First-principles data

Calculations on FeSi-type osmium monosilicide(001) (7.2 Å thick) with LAK yield a calculated energy band gap of 0.00 eV. Measurements on bulk OsSi (cubic, P213) find a band gap of 0.34 eV. With GGA-PBEsol, we obtain for rhombohedral In₄AlP₃Sb₂ [R3m, No. 160] a calculated energy band gap of 0.00 eV. With HSE03, we obtain for rock-salt scandium nitride [Fm3̄m, No. 225] a calculated energy band gap of 0.70 eV. Experimentally, it has a band gap of 1.2 eV (rock salt, ARPES). With r²SCAN, we obtain for trigonal Cu₂GaAlO₄(101̄0) [P3̄m1, No. 164] (10.1 Å thick) a calculated energy band gap of 1.22 eV. As measured, bulk CuAl0.5Ga0.5O2 (alloy, R-3m) has a band gap of 2.84 eV (optical absorption).